{"compound": "Ba3CrO6", "space_group": "Cmc21", "method": "HSE06 hybrid DFT", "calculated least direct gap [eV]": 1.87, "calculated band gap with spin-orbit coupling [eV]": 1.86}
{"compound": "ZnMnTeO6", "space_group": "P312", "method": "r2SCAN+U+rVV10", "calculated least direct gap [eV]": 2.68, "calculated band gap with spin-orbit coupling [eV]": 2.59}
{"compound": "orthorhombic FeSi2", "system": "no spin", "method": "r2SCAN+rVV10", "calculated least direct gap [eV]": 1.04, "experiment": "FeSi2 (Cmce): smallest direct gap 0.83 eV"}
{"compound": "Ga3AlSb4", "space_group": "P-43m", "method": "HSE06+D3", "calculated least direct gap [eV]": 1.31, "calculated band gap with spin-orbit coupling [eV]": 0.90, "density [g/cm³]": 5.41, "energy above competing phases [meV/atom]": 4}
{"compound": "Y3ZrO6", "space_group": "R-3", "method": "HSE06 hybrid DFT", "calculated least direct gap [eV]": 1.06}
{"compound": "Lu3AlO6", "space_group": "R-3", "method": "HSE06 hybrid DFT", "calculated least direct gap [eV]": 6.26}
{"compound": "CdCr2SeS3", "space_group": "Imm2", "method": "HSE06 hybrid DFT", "calculated least direct gap [eV]": 1.87}
{"compound": "luzonite-type InGa3P4", "space_group": "P-43m", "method": "HSE06 hybrid DFT", "calculated least direct gap [eV]": 2.04, "calculated band gap with spin-orbit coupling [eV]": 2.00, "density [g/cm³]": 4.30, "energy above competing phases [meV/atom]": 24}
{"compound": "MgZnO2", "space_group": "I41/amd", "method": "HSE06 hybrid DFT", "calculated least direct gap [eV]": 4.89, "experiment": "MgZnO2 (alloy, P63mc): band gap 4.5 eV (film)"}
{"compound": "Al2SiS", "space_group": "I-42d", "method": "HSE06+D3", "calculated least direct gap [eV]": 2.11, "density [g/cm³]": 2.27, "energy above competing phases [meV/atom]": 137}
{"compound": "ZnInAlO4", "space_group": "Cmcm", "method": "HSE06 hybrid DFT", "calculated least direct gap [eV]": 3.51, "calculated band gap with spin-orbit coupling [eV]": 3.34}
{"compound": "La3Ga5SiO14", "space_group": "P3", "method": "HSE06 hybrid DFT", "calculated least direct gap [eV]": 5.54}
{"compound": "Mg2ZnTeS2", "space_group": "Cmc21", "method": "HSE06 hybrid DFT", "calculated least direct gap [eV]": 3.47, "calculated band gap with spin-orbit coupling [eV]": 3.32, "density [g/cm³]": 3.41, "energy above competing phases [meV/atom]": 69}
{"compound": "CuZn2AlS4", "space_group": "I-42m", "method": "B3LYP", "calculated least direct gap [eV]": 3.13, "density [g/cm³]": 3.61, "energy above competing phases [meV/atom]": 1}
{"compound": "CdIn2SiAs4", "space_group": "I-4", "method": "r2SCAN+rVV10", "calculated least direct gap [eV]": 0.39, "calculated band gap with spin-orbit coupling [eV]": 0.30}
{"compound": "SnSi2O6", "space_group": "C2/c", "method": "HSE06 hybrid DFT", "calculated least direct gap [eV]": 5.38}
{"compound": "BaMg2O3", "space_group": "Immm", "method": "HSE06 hybrid DFT", "calculated least direct gap [eV]": 4.93, "calculated band gap with spin-orbit coupling [eV]": 4.70, "density [g/cm³]": 4.92, "energy above competing phases [meV/atom]": 47}
{"compound": "Hg3In2Se6", "space_group": "R3", "method": "HSE06 hybrid DFT", "calculated least direct gap [eV]": 0.95}
{"compound": "NbSbO4", "space_group": "P-1", "method": "HSE06 hybrid DFT", "calculated least direct gap [eV]": 3.47, "calculated band gap with spin-orbit coupling [eV]": 3.45, "experiment": "NbSbO4 (Pna21): band gap 3.12 eV (powder)"}
{"compound": "KMgAs", "space_group": "P4/nmm", "method": "HSE06 hybrid DFT", "calculated least direct gap [eV]": 2.06, "calculated band gap with spin-orbit coupling [eV]": 1.92}
{"compound": "Sn4TeSe3", "space_group": "Pmn21", "method": "HSE06 hybrid DFT", "calculated least direct gap [eV]": 0.50, "calculated band gap with spin-orbit coupling [eV]": 0.35}
{"compound": "La3AcO4Cl4", "space_group": "Pmm2", "method": "HSE06 hybrid DFT", "calculated least direct gap [eV]": 5.68}
{"compound": "Li4SrN2", "space_group": "I41/amd", "method": "HSE06 hybrid DFT", "calculated least direct gap [eV]": 2.08, "calculated band gap with spin-orbit coupling [eV]": 1.83}
{"compound": "Be2Ge2As3P", "space_group": "C2", "method": "HSE06 hybrid DFT", "calculated least direct gap [eV]": 1.69, "calculated band gap with spin-orbit coupling [eV]": 1.22, "density [g/cm³]": 4.55, "energy above competing phases [meV/atom]": 4}